Computed values

Task: estimate the r2SCAN meta-GGA result for orthorhombic Pd2B (Pnnm) (4 GPa).
Answer: mean atomic volume 12.5 Å^3/atom
As measured, Pd2B (Pnnm) at ambient pressure has a volume of 12.47 Å³/atom (diffraction).

Task: estimate the MN15 result for monoclinic ZnCd5S2Te4 (Cm) (+1.5% equibiaxial strain in (001)).
Answer: theoretical direct band gap 2.193 eV

Task: estimate the DFT-LDA result for monoclinic Pd4SrBa3Te4 (C2).
Answer: theoretical VBM–CBM gap 0.28 eV

Task: estimate the DFT (PBEsol) result for monoclinic Sn2Ge3C (Cm).
Answer: density of states N(E) averaged over approximately E_F ± 0.2 eV 0.076 states/eV per atom